Simulation summary

Mg2BN2Br in No. 187 by r²SCAN -> formation energy per atom -1.24 eV atom⁻¹
Ag2AsS3 in No. 8 by r²SCAN -> formation energy per atom -0.13 eV atom⁻¹
CsRhTe2 in R-3m by r2SCAN+rVV10 -> formation energy per atom -0.72 eV atom⁻¹
ScW2B4 in No. 71 by GGA-PBEsol -> formation energy per atom -0.70 eV atom⁻¹
Ta2C in No. 58 by r²SCAN -> formation energy per atom -0.65 eV atom⁻¹ [lab value: Ta2C (P-3m1): formation enthalpy = -202.92 kJ/mol, or -0.70105 eV/atom (298 K)]
Na6VPS8 in No. 81 by HSE -> formation energy per atom -1.06 eV atom⁻¹
GaPON2 in Cm by r²SCAN -> formation energy per atom -1.00 eV atom⁻¹
KBa2CoO4(O2) in No. 72 by r2SCAN+U -> formation energy per atom -1.77 eV atom⁻¹
VMoN2 in No. 187 by r²SCAN -> formation energy per atom -0.90 eV atom⁻¹
MgHg3Se4 in No. 215 by r2SCAN+rVV10 -> formation energy per atom -0.52 eV atom⁻¹
YTcRu in No. 38 by r²SCAN -> formation energy per atom -0.28 eV atom⁻¹
Cu5S2Cl3 in No. 5 by r²SCAN -> formation energy per atom -0.48 eV atom⁻¹
θ-Ni2Si in No. 194 by r²SCAN -> formation energy per atom -0.48 eV atom⁻¹ [lab value: Ni2Si (Pnma): formation enthalpy = -141 kJ/mol, or -0.486 eV/atom (thermochemical value of Oelsen and Samson-Himmelstjerna)]
LaZnSi in No. 187 by GGA-PBEsol -> formation energy per atom -0.66 eV atom⁻¹
NaMg6GaS8 in No. 225 by r2SCANh -> formation energy per atom -1.53 eV atom⁻¹
SrCu2O3 in No. 65 by r2SCAN+U -> formation energy per atom -1.59 eV atom⁻¹
Sr7LaO8 in No. 225 by r2SCAN+rVV10 -> formation energy per atom -3.03 eV atom⁻¹
Pb3SnGe4Te8 in No. 8 by r2SCAN+rVV10 -> formation energy per atom -0.21 eV atom⁻¹
Zr6MnCo12ZnAl6 in No. 148 by GGA-PBEsol -> formation energy per atom -0.44 eV atom⁻¹
Nb4Ga2C in Fd-3m by r²SCAN -> formation energy per atom -0.49 eV atom⁻¹
Y3NiRh2 in No. 164 by r²SCAN -> formation energy per atom -0.68 eV atom⁻¹
LiPa2Ru4Sn in No. 123 by r²SCAN -> formation energy per atom -0.35 eV atom⁻¹
AcP in No. 194 by r²SCAN -> formation energy per atom -1.64 eV atom⁻¹
ScAl2V8(BO3)11 in No. 155 by r²SCAN -> formation energy per atom -2.75 eV atom⁻¹
W5Si3-type V5Si3 by r²SCAN -> formation energy per atom -0.62 eV atom⁻¹ [lab value: formation enthalpy = -400 kJ/mol, or -0.52 eV/atom (298 K)]
In2Se3 in No. 36 by r2SCAN+rVV10 -> formation energy per atom -0.67 eV atom⁻¹ [lab value: In2Se3 (α): formation enthalpy = -0.713 eV/atom (298.15 K, combustion calorimetry)]
Ag2WMoO6 in No. 225 by r²SCAN -> formation energy per atom -1.57 eV atom⁻¹
Ag2ZnSnS4 in No. 121 by r²SCAN -> formation energy per atom -0.48 eV atom⁻¹
MgGa(CN2)2(OH) in P1 by r2SCANh -> formation energy per atom -0.65 eV atom⁻¹
Cu3In3Se2S4 in P-4m2 by r²SCAN -> formation energy per atom -0.61 eV atom⁻¹
YSc2Se3 in No. 164 by r²SCAN -> formation energy per atom -1.86 eV atom⁻¹
Sc5Pt2Au3Sn3Sb2 in No. 44 by HSE -> formation energy per atom -1.04 eV atom⁻¹